DFT results

* ordered inverse spinel Mg2TiO4, Bi atom occupying a Mg lattice site (6-fold site), 1 out of 8: PBEsol net spin moment of the cell 0.999 μB, largest spin moment on one atom 0.364 μB
* ZrCuSn (P31m, no. 157), neutral Zr-on-Sn antisite defect (6-fold site), 27-atom simulation cell: PBEsol density of states within about 0.4 eV of the Fermi level 0.583 states/eV per atom
* Pb4Sn2SeTe5 (P3m1, no. 156), Au atom occupying a Pb lattice site (site 4 of 4), 1 out of 12: AK13 calculated widest gap near the Fermi level 1.067 eV, calculated gap between filled and empty levels 0.000 eV
* Ni2CuAl (R-3m, no. 166): r2SCAN density of states within about 0.4 eV of the Fermi level 0.813 states/eV per atom, largest spin moment on one atom 0.562 μB
* Cr (Pm-3n), Pd substituting for Cr (12-fold site), 1 in 32: mBEEF density of states within about 0.4 eV of the Fermi level 0.772 states/eV per atom
* (100)-oriented CoPd3Ni4 surface (I4/mmm, no. 139), d_slab = 9.2 Å: HISS (remark: doubtful: the cells may be in different spin or electronic states, so their differences needn't come from the stated change) work function 4.58 eV
* CsO4Br (I41/amd, no. 141): SevenNet-l3i5 (machine-learned potential) volume 22.0 Å³/atom; vs measured: volume = 20.42 Å³/atom (diffraction)
* Sr2Au2Al (Fdd2, no. 43): PBEsol elastic Debye temperature 165.8 K
* WO3 (P4/nmm, no. 129): PBEsol volume 13.9 Å³/atom; vs measured: volume = 13.83 Å³/atom (diffraction)
* Sn3AsTe2 (C2/m): vdW-DF3-opt1 density of states within about 0.2 eV of the Fermi level 0.504 states/eV per atom
* ordered GaAs0.6Sb0.4 (Cm, no. 8), Ge atom occupying a Sb lattice site, 1 out of 6: LDA (remark: doubtful: it includes the strain energy of another functional's geometry) substitution energy 0.40 eV
* Cu4Zn8Sn (C2/m, no. 12), Cd atom occupying a Zn lattice site (14-fold site), 1 out of 16: PBEsol substitution energy 0.23 eV